Simulation summary

- Ba₃ZrTi₂O₉ (#38), biaxial ε_∥ = +1%, (001) plane: PBEsol V/N 13 Å^3/atom
- α-RhBi₂, biaxial ε_∥ = -1.5%, (001) plane: SevenNet-0 (machine-learned potential) V/N 25 Å^3/atom; vs measured: unstrained RhBi2 (P21/c): volume = 24.14 Å³/atom (diffraction)